Simulation summary

With r²SCAN, we obtain for ScLaGe (#129) a mass density of 5.47 g/cm3, an energy above the lowest-energy combination of other phases of 9 meV/atom, an atomisation energy per atom of 4.77 eV per atom and an electronic density of states at the Fermi level N(EF) of 0.59 per eV per atom. With HSE, we obtain for B20 RuGe (P213) a calculated band gap of 0.61 eV. In experiments on it, the band gap is 0.15 eV (B20 cubic, ceramic, electrical resistivity). Calculations on HfMgB3 (#166) with r²SCAN yield a magnetization M of 0.00 μ_B/atom. With r2SCAN+U, we obtain for Mo2Rb3O8 (#15) a G of 8 GPa and a tensile modulus of 22 GPa. Calculations on NiBi6CsGe4Te18 (#164) with r2SCAN+rVV10 yield a K0 of 8 GPa. Calculations on Ga4Re24Zr (#217) with r²SCAN yield a G of 82 GPa and a tensile modulus of 226 GPa. With derived from VASP (r2SCAN), and from the RPA on the lowest face (on RPBE's orbitals, with r2SCAN's relaxation), we obtain for SrTiN2 (P4/nmm) a KIc (Griffith, RPA) of 0.49 MPa √m. Calculations on HgCu3Na7P4 (#1) with r²SCAN yield a mass density of 3.49 g/cm3 and an atomisation energy per atom of 2.63 eV per atom. With HSE, we obtain for columbite-(Fe) (iron(II) niobate) a calculated lowest direct bandgap of 2.00 eV and a calculated electronic band gap Eg with SOC included of 1.99 eV. As measured, FeNb2O6 (Pbcn) has an optical gap of 2.08 eV (columbite, Fe2+ to Nb5+ charge-transfer transition). With r2SCAN+rVV10, we obtain for arsenic(V) oxide (As2O5) (#19) a formation energy of -1.26 eV per atom. Measurements on it find a formation enthalpy of -1.369 eV/atom. Calculations on TiPtBa2O6 (#225) with r2SCAN+rVV10 yield a formation energy of -2.64 eV per atom. Calculations on SnTa15GeC14 (#11) with r²SCAN yield a V/N of 12.0 Å^3/atom. Calculations on Be2PtNi (#123) with r²SCAN yield a magnetization M of 0.00 μ_B/atom. With r²SCAN, we obtain for the (150) surface plane of AcCaGe3 (#63) a surface formation energy of 0.71 J/m². With r²SCAN, we obtain for Al3CuPN5 (#20) a G of 125 GPa and a tensile modulus of 315 GPa. Calculations on AlInO3 (#62) with HSE06 with spin-orbit coupling yield a calculated band gap of 4.40 eV.